{"compound": "Mo3S3Se2Te", "space_group": "P3m1", "method": "LDA", "remark": "doubtful: it includes the strain energy of another functional's geometry", "E_f [eV/atom]": -0.8}
{"compound": "TiRu2PtAl2", "space_group": "No. 65", "method": "HSE06", "E_f [eV/atom]": -1.1}
{"compound": "L12 Pt3Al", "expt.": "Pt3Al (P4/mbm): formation enthalpy = -280 kJ/mol, or -0.7255 eV/atom (quoted from the de Boer 1988 and Pretorius 1991 compilations)", "method": "rSCAN", "E_f [eV/atom]": -0.7}
{"compound": "Co4Al3Ge", "space_group": "No. 123", "method": "r²SCAN", "E_f [eV/atom]": -0.4}